Simulation summary

monoclinic Na2RhSbSe4 (space group P2/m, #10), superlattice period 1 + 1 by DFT-PBEsol => bulk modulus B 45 GPa
orthorhombic Ti4In (space group Immm, #71) by PET-OMat-S (machine-learned potential) => bulk modulus B 99 GPa
Eu2Zn2SiGe (space group P-6m2), 1 + 1 superlattice by MACE-MPA-0 (machine-learned potential) => bulk modulus B 50 GPa
trigonal PdTeSe (space group P-3m1, #164), superlattice period 4 + 4 by r²SCAN+D3(BJ) => bulk modulus B 63 GPa
BeCu2SiSe4 (space group Amm2) by PET-MAD-S 1.6 (machine-learned potential) => bulk modulus B 69 GPa
Ru2NiPt8Au (space group Pmm2), 1 + 1 superlattice by PET-OMat-S (machine-learned potential) => bulk modulus B 228 GPa
monoclinic LiSePS (space group Pm, #6) by PET-MAD-S 1.6 (machine-learned potential) => bulk modulus B 31 GPa
C15 ZrV2 by DFT-PBEsol => bulk modulus B 151 GPa; vs experiment: bulk modulus 135.1 GPa (resonant ultrasound spectroscopy)
tetragonal CoSnPb (space group P4/mbm, #127), superlattice period 1 + 1 by SevenNet-0 (machine-learned potential) => bulk modulus B 61 GPa
trigonal Sr2Ag2PBi (space group P3m1, #156) by PET-MAD-S 1.6 (machine-learned potential) => bulk modulus B 45 GPa
orthorhombic BaMg2Co (space group Cmcm, #63) by MACE-MPA-0 (machine-learned potential) => bulk modulus B 32 GPa
MgZnC (space group F-43m), 1 + 1 superlattice by DFT-r2SCAN => bulk modulus B 121 GPa
tetragonal MnFeNi4GaSi (space group P4mm, #99), superlattice period 2 + 2 by MACE-MPA-0 (machine-learned potential) => bulk modulus B 167 GPa
orthorhombic Ti2ZnO (space group Cmcm, #63) by SevenNet-0 (machine-learned potential) => bulk modulus B 121 GPa
orthorhombic Y4CdAuZn2 (space group Pmm2, #25), superlattice period 1 + 1 by MACE-MPA-0 (machine-learned potential) => bulk modulus B 61 GPa
IrGe (space group P63/mmc) by SOGGA => bulk modulus B 217 GPa
α-ditantalum carbide (space group P-3m1, #164) by HSEsol => bulk modulus B 291 GPa
monoclinic CrMnAsP (space group P2_1, #4), superlattice period 2 + 2 by SevenNet-0 (machine-learned potential) => bulk modulus B 133 GPa
NbCoSi (space group F-43m) by DFT-r2SCAN => bulk modulus B 208 GPa
monoclinic YScC3N6 (space group Cm, #8), superlattice period 1 + 1 by PET-OMAD-S (machine-learned potential) => bulk modulus B 110 GPa
monoclinic Fe3CoPt2 (space group P2/m, #10) by EAM (force field) => bulk modulus B 181 GPa
zincblende carborundum by AFQMC => bulk modulus B 230 GPa; vs experiment: bulk modulus 225 GPa (zinc blende (3C, beta), quoted earlier experiment)
tetragonal Cu2AlGaTe4 (space group I-4, #82), superlattice period 1 + 1 by PET-MAD-S 1.6 (machine-learned potential) => bulk modulus B 52 GPa
monoclinic TaPd5 (space group C2/m, #12) by PET-OMAD-S (machine-learned potential) => bulk modulus B 208 GPa
Cs2BiSbS4 (space group P3m1), 3 + 3 superlattice by PET-OMAD-S (machine-learned potential) => bulk modulus B 39 GPa
Pt2Mo-type VNi2 (space group Immm, #71) by DFT-HSE06 => bulk modulus B 236 GPa
tetragonal CdPbAsP (space group P-4, #81), superlattice period 2 + 2 by PET-MAD-S 1.6 (machine-learned potential) => bulk modulus B 52 GPa
hexagonal Ga2TeS (space group P6_3mc, #186) by PET-OMat-S+D3(BJ) (machine-learned potential) => bulk modulus B 30 GPa
tetragonal Nb2Co2Ga (space group P4/mbm, #127) by MACE-MPA-0 (machine-learned potential) => bulk modulus B 198 GPa
tetragonal Mo6AlPt (space group P-4m2, #115), superlattice period 2 + 2 by PET-MAD-S 1.6 (machine-learned potential) => bulk modulus B 210 GPa
tetragonal Sc4Au2TlCd (space group P4/mmm, #123), superlattice period 1 + 1 by SevenNet-l3i5 (machine-learned potential) => bulk modulus B 69 GPa
SrPd2Al (space group Pmmn) by MACE-MPA-0 (machine-learned potential) => bulk modulus B 47 GPa